DFT results

formula; space group; case; functional; volume [Å³ per atom]; experimental value
AlMg₂Zn₃; R-3m; -0.8% biaxial strain parallel to (0001); r²SCAN; 16.5; -
Ge; Cmcm; -; r²SCAN+rVV10; 22.7; Ge (Fd-3m): volume 22.63 Å³/atom (298 K, diffraction)
ZnB2O4; Cccm; -; SevenNet-l3i5 (machine-learned potential); 8.6; -
B3 MgTe; -; -; GGA-PBEsol; 33.4; MgTe (P63mc): volume 33.00 Å³/atom (diffraction)
BeIn2SnAs2P2; C2; at 1 GPa; DFT-LDA; 22.7; -
AgPdZr₄; Cmmm; -; r²SCAN; 20.7; -
AsInS; P2₁/m; ε_[100] = +2.4%, uniaxial; HSE; 23.3; -
CaK₂O₇Ta₂; I4/mmm; -; r²SCAN+D3(BJ); 14.0; -